DFT results

crystal	symmetry	case	theory	volume [Å³/atom]	experiment
ordered Hf0.25Zr0.75Se2	P-4m2, tetragonal	-	MACE-MPA-0 (machine-learned potential)	24.3	-
γ-TiCu	-	-	EAM (force field)	14.8	volume 14.22 Å³/atom (diffraction)
InBN2	P3m1, trigonal	-	DFT (PBE)	10.7	-
Ta2Nb2As4SbP3	Cm, monoclinic	biaxially strained by -1.5% in the (010) plane	DFT (PBEsol)	17.2	-
Pb2MoWO8	I-4, tetragonal	under uniaxial strain of -2% in the [110] direction	DFT (PBEsol)	14.7	-
Ba2LaNbO6	P4/mmm, tetragonal	-	MACE-MPA-0 (machine-learned potential)	17.2	Ba2LaNbO6 (C2/m): volume 16.10 Å³/atom (diffraction)
Cd3GaN	Pm-3m, cubic	-	DFT (PBE)	20.1	-
ordered Cd0.5Mg0.5	P-6m2, hexagonal	-	DFT (PBE)	22.2	Cd0.5Mg0.5 (Pmma): volume 21.31 Å³/atom (diffraction)